Simulation summary

1. C2H7N3O2 (space group #2), at a pressure of 2 GPa: rVV10 m_e* 3.01 m_0
2. Zr6AgSn (space group #200): r2SCAN meta-GGA bulk modulus K 106 GPa
3. double perovskite Ba2YSbO6 (space group Fm-3m), +6.75% shear strain between [110] and [001]: HSE06 hybrid DFT (remark: doubtful) hole effective mass m_h* harmonically averaged over directions 1.453 m_0
4. Sc2AlCo3 (space group #166): r2SCAN meta-GGA ΔE_f -0.3 eV atom⁻¹
5. Al3NbO7 (space group #62): r2SCAN meta-GGA lowest zone-centre optic mode frequency (negative when imaginary) -43.86 1/cm, mean high-frequency relative permittivity 3.424, long-wavelength index of refraction (isotropic average) 1.850
6. BaCuPSe4 (space group #82): SevenNet-l3i5 (machine-learned potential) G_VRH 5.83 GPa, Hill Young's modulus E_H 16.28 GPa, single-crystal elastic constant C11 47.79 GPa, single-crystal elastic constant C12 27.21 GPa, single-crystal elastic constant C13 23.24 GPa, single-crystal elastic constant C33 22.74 GPa
7. In2ZrSe3 (space group P21/m), +2.4% biaxial strain in the (010) plane, other dimensions held: HSE06 hybrid DFT calculated bandgap energy 0.6 eV
8. V2Pd3Pt3 (space group Fmmm): MACE-MPA-0 (machine-learned potential) (remark: without LO-TO splitting) maximum zone-center phonon frequency (no LO-TO splitting) 240 1/cm
9. Ba2Au2Zn (space group #12): HSE06 hybrid DFT calculated bandgap energy 0.0 eV
10. RbZnCrF6 (space group #149): r2SCAN meta-GGA net magnetization 0.3 Bohr magnetons per atom
11. Zr3S2Se2Te2 (space group #164), P-3m1-ordered, unlike-pair fraction 17%: DFT-LDA density of electronic states g(E) within roughly 0.4 eV on either side of the Fermi level 0.296 states/eV per atom
12. FeInO4 (space group P21/c): vdW-DF-cx density of electronic states g(E) within roughly 0.4 eV on either side of the Fermi level 0.316 states/eV per atom, spin polarization near the Fermi level -6.04 %, max. atomic spin moment m_s 2.196 μ_B
13. NpCo2 (space group #227): PBEsol+SOC (remark: doubtful: a missing or small moment may come from starting with too little spin, or none) density of electronic states g(E) within roughly 0.2 eV on either side of the Fermi level 2.385 states/eV per atom, max. atomic spin moment m_s 0.006 μ_B; vs observed: ordered moment 0.5 μB (powder, for Np, 5 K, polarized neutron diffraction at 60 kOe)
14. NbMoS4 (space group #160): OFR2 (remark: doubtful: the average over energy may be far from the value at the Fermi level itself, and can even change the other way) density of electronic states g(E) within roughly 0.2 eV on either side of the Fermi level 0.456 states/eV per atom
15. AgBiS (space group #1): PET-OMat-S (machine-learned potential) G_VRH 5.83 GPa, Hill Young's modulus E_H 15.73 GPa, ν_H 0.350, polycrystalline P-wave velocity 1.910 km/s, polycrystalline shear wave velocity 0.918 km/s, Debye temperature Θ_D from the average sound velocity 101.3 K
16. Na3Cu3As2Se2S6 (space group #1): HLE16 calculated bandgap energy 1.1 eV
17. LaZrAgN (space group #63): PET-MAD-S 1.6 (machine-learned potential) G_VRH 43.59 GPa, Hill Young's modulus E_H 110.9 GPa, ν_H 0.272, polycrystalline P-wave velocity 4.340 km/s, polycrystalline shear wave velocity 2.430 km/s, Debye temperature Θ_D from the average sound velocity 297.7 K
18. ordered Co3PtSi0.5Ge1.5 (space group #156): DFT-LDA (remark: doubtful: it includes the strain energy of another functional's geometry) ΔE_f -0.3 eV atom⁻¹
19. ordered In0.5Ga0.25Al0.25As (space group #160): DFT-LDA (remark: doubtful: it includes the strain energy of another functional's geometry) ΔE_f -0.3 eV atom⁻¹
20. Zn3V2O8 (trizinc divanadate) (space group #166), (0001) plane strained biaxially by +2%: RS-DDH calculated bandgap energy 5.2 eV; vs observed: unstrained Zn3V2O8 (Cmce): band gap 2.96 eV (powder, UV-vis absorption edge with integrating sphere)
21. HgSnSTe (space group P4/mmm): PET-MAD-S 1.6 (machine-learned potential) G_VRH 21.70 GPa, Hill Young's modulus E_H 56.97 GPa, single-crystal elastic constant C11 62.55 GPa, single-crystal elastic constant C12 37.82 GPa, single-crystal elastic constant C13 34.57 GPa, single-crystal elastic constant C33 138.8 GPa
22. PdNiSn4 (space group #123), +2.25% [001] uniaxial strain, lateral dimensions fixed: DFT (PBEsol) density of electronic states g(E) within roughly 0.2 eV on either side of the Fermi level 0.421 states/eV per atom, strain energy 4.335 meV per atom, uniaxial stress (tension positive) 3.000 GPa
23. MnAlB (space group Cmmm): r2SCAN meta-GGA average volume per atom 11 Å³/atom
24. Ag2GeS3 (space group #36): DFT (PBEsol) average volume per atom 22 Å³/atom; vs observed: volume 22.06 Å³/atom (diffraction)
25. C20H18 (space group #5), at a pressure of 3 GPa: rVV10 (remark: without LO-TO splitting) maximum zone-center phonon frequency (no LO-TO splitting) 3136 1/cm
26. PbZn3Te4 (space group #160): r2SCAN meta-GGA m_e* 0.50 m_0
27. PbCd3Se3Te (space group Pmm2): HSE06 hybrid DFT calculated bandgap energy 2.0 eV
28. Pt6AgAuZn4 (space group I4/mmm): DFT (PBEsol) bulk modulus K 204 GPa
29. FePdMg2N (space group #123): r2SCAN meta-GGA net magnetization 0.6 Bohr magnetons per atom
30. CsAlTe2 (space group C2/c): SevenNet-l3i5 (machine-learned potential) ΔE_f -0.9 eV atom⁻¹
31. KClF6 (space group #166): SevenNet-0 (machine-learned potential) average volume per atom 17 Å³/atom
32. KLiZnS2 (space group #119), lattice parameters set to RbLiZnS2 values: HSE06 hybrid DFT calculated smallest direct gap 3.497 eV